Simulation summary

With GGA-PBEsol, we obtain for MgCd2SeSTe (space group Cm) (+3% biaxial strain in the (001) plane) a lowest q = 0 optical phonon frequency ν_opt (minus sign if imaginary) of 47.97 1/cm.

With r²SCAN, we obtain for Ga3Al2N2Sb3 (space group I-4m2) a volume per atom of 20.2 Å³/atom.

Calculations on CuHg2As2O8 (space group P-1) with HSE yield an E_form of -0.94 eV per atom.

Calculations on YAu2Ga2 (space group I4/mmm) with r²SCAN+SOC yield a volume per atom of 19.6 Å³/atom.

With r²SCAN, we obtain for Sc2RuCd2 (space group I4/mmm) a lowest q = 0 optical phonon frequency ν_opt (minus sign if imaginary) of 86.10 1/cm.

Calculations on RbGeSbBr6 (space group P312) (-1% uniaxial strain along [0001]) with HSE yield a calculated energy band gap of 3.40 eV.

Calculations on MgFe2O3 (space group Immm) with GGA-PBEsol yield an E_form of -1.49 eV per atom.

With r²SCAN, we obtain for HfGe2 (space group Cmcm) (+1% uniaxial strain along [001]) a lowest q = 0 optical phonon frequency ν_opt (minus sign if imaginary) of 70.99 1/cm.

With MACE-MPA-0 (machine-learned potential), we obtain for InGaB2P3Sb (space group Cm) (remark: doubtful: it relaxed to a cell whose proportions differ from the given one's by over 8%; without LO-TO splitting) a highest-frequency Γ mode without LO–TO splitting of 492 1/cm.

Calculations on Al3NAs2 (space group I-4m2) (+3% biaxial strain in the (001) plane) with DFT-LDA yield an elastic strain energy of 13.47 meV per atom and a mean in-plane stress (negative in compression) of 4.167 GPa.

When ZrCo2 (Fd-3m) is measured, the formation enthalpy is -107 kJ/mol (298 K, direct synthesis calorimetry). With MACE-MPA-0 (machine-learned potential), we obtain for C15 ZrCo2 (space group Fd-3m) an E_form of -0.31 eV per atom.

With r²SCAN+D3(BJ)+SOC, we obtain for ScZr2HgN (space group P4/mmm) an E_form of -1.14 eV per atom.

As measured, YAlO3 (perovskite, Pnma) has a formation enthalpy of -1813.4 kJ/mol (298 K). With DFT-LDA, we obtain for YAlO3 (space group R-3) an E_form of -3.62 eV per atom.

With r²SCAN, we obtain for ordered LaSb0.2P0.8 (space group Immm) a mass density of 5.309 g/cc, a nearest-neighbor distance averaged over all atoms of 3.033 angstrom, a unit-cell edge length a of 4.345 angstrom, a lattice parameter b of 6.196 angstrom, a cell length c of 21.85 angstrom and an avg. NN distance at the La site (6 neighbors) of 3.088 angstrom.

In the lab, LaNbO4 (C2/c) shows a volume of 13.95 Å³/atom (diffraction). Calculations on LaNbO4 (space group Cmc2_1) with SevenNet-l3i5 (machine-learned potential) yield a volume per atom of 14.2 Å³/atom.

Calculations on POBr (space group P4/nmm) with HSE06+D3(BJ) yield an E_form of -0.48 eV per atom.